{"formula": "Sr2HfTiO6", "sg": "I4/m", "xc": "PBE", "electron effective mass m* [m₀]": 0.76}
{"formula": "trigonal K3GdV2O8 (potassium gadolinium vanadium oxide)", "sg": "#164", "xc": "PBE+U", "unit-cell parameter a [Å]": 6.060, "lattice parameter c [Å]": 7.723}
{"formula": "cubic K2TlAlBr6 (potassium thallium aluminum bromide)", "sg": "#225", "xc": "PBEsol", "mean atomic volume [Å³/atom]": 34.2}
{"formula": "SnZn2SeTe2", "sg": "Cm", "xc": "r2SCAN", "electron effective mass m* [m₀]": 0.45}
{"formula": "Ge-IV", "case": "at p = 3 GPa", "xc": "SevenNet-0 (machine-learned potential)", "mean atomic volume [Å³/atom]": 20.7, "experiment": "Ge (Fd-3m) at ambient pressure: volume = 22.63 Å³/atom (diffraction)"}
{"formula": "tetragonal CaNaO2 (calcium sodium oxide)", "sg": "#123", "xc": "SevenNet-0 (machine-learned potential)", "mean atomic volume [Å³/atom]": 14.0}
{"formula": "monoclinic PtPdSe4 (platinum palladium selenide)", "sg": "#14", "case": "-1% axial strain in the [001] direction", "xc": "rev-vdW-DF2", "mean atomic volume [Å³/atom]": 22.2}
{"formula": "cubic Mg2C (magnesium carbide)", "sg": "#225", "xc": "GW (G₀W₀@PBE)", "calculated bandgap [eV]": 1.23}
{"formula": "trigonal Mo2S2SeTe", "sg": "#156", "case": "+2% axial strain in the [11-20] direction", "xc": "PET-MAD-S 1.6+D3(BJ) (machine-learned potential)", "mean atomic volume [Å³/atom]": 20.4}
{"formula": "monoclinic BaSrTi2O6 (barium strontium titanium oxide)", "sg": "#6", "case": "+3% axial strain in the [100] direction", "xc": "PBE", "calculated Eg^dir [eV]": 2.495, "experiment": "BaSrTi2O6 (alloy, Pm-3m): smallest direct gap = 3.96 eV (film, optical transmittance)"}
{"formula": "orthorhombic BaSrHfZrO6", "sg": "#47", "xc": "PBE", "mean atomic volume [Å³/atom]": 14.6}
{"formula": "Ca2MnGe2O8", "sg": "P4bm", "xc": "PBE+U", "unit-cell parameter a [Å]": 8.498, "lattice parameter c [Å]": 5.128}
{"formula": "tetragonal Co3Cu intermetallic", "sg": "#139", "case": "-0.8% (110) biaxial strain", "xc": "PBEsol", "strain perpendicular to the (110) plane [%]": 0.701}
{"formula": "hexagonal Ta4VN5 (tantalum vanadium nitride)", "sg": "#187", "case": "+0.8% (0001) biaxial strain", "xc": "PBEsol", "calculated bandgap [eV]": 0.00}
{"formula": "cubic Sb2Si2O7", "sg": "#227", "xc": "PBEsol", "bulk modulus K [GPa]": 222}
{"formula": "hexagonal SrIn2 intermetallic", "sg": "#194", "case": "+2% strain along [1-100], no Poisson relaxation", "xc": "PET-OMAD-S (machine-learned potential)", "E_strained − E_unstrained [meV atom⁻¹]": 2.539, "tension-positive uniaxial stress [GPa]": 1.376}